Simulation summary

Compound	Space group	Functional	Result	observed
monoclinic Cu2 S5 Sr2 Th1	C2/m	HSE06	calculated least direct gap 2.03 eV; calculated band gap with spin-orbit coupling 1.89 eV; density 5.10 g/cm³; energy above competing phases -13 meV/atom	-
tetragonal Cu1 In3 P2 Te2	P$\bar{4}$m2	HSE06	calculated least direct gap 0.81 eV; calculated band gap with spin-orbit coupling 0.63 eV	-
Ca2MgSi2O7	P-421m	r2SCAN+rVV10	calculated least direct gap 5.65 eV	-
monoclinic Ga3 In2 P3 S3	Cm	HSE06	calculated least direct gap 1.91 eV; calculated band gap with spin-orbit coupling 1.91 eV; density 4.13 g/cm³; energy above competing phases 51 meV/atom	-
orthorhombic Ba2 S3 Zn1	Pnma	HSE06	calculated least direct gap 2.99 eV	band gap 3.18 eV (powder, optical absorption spectrum)
calcite-type indium orthoborate	-	HSE06	calculated least direct gap 5.19 eV; calculated band gap with spin-orbit coupling 4.70 eV	band gap 5.4 eV (powder)
monoclinic O40 Sb1 Sc15 Sr16	Cm	HSE06	calculated least direct gap 3.72 eV; calculated band gap with spin-orbit coupling 3.70 eV	-
monoclinic Ga2 O9 Y4	P2$_1$/c	HSE06	calculated least direct gap 5.33 eV; calculated band gap with spin-orbit coupling 5.33 eV	-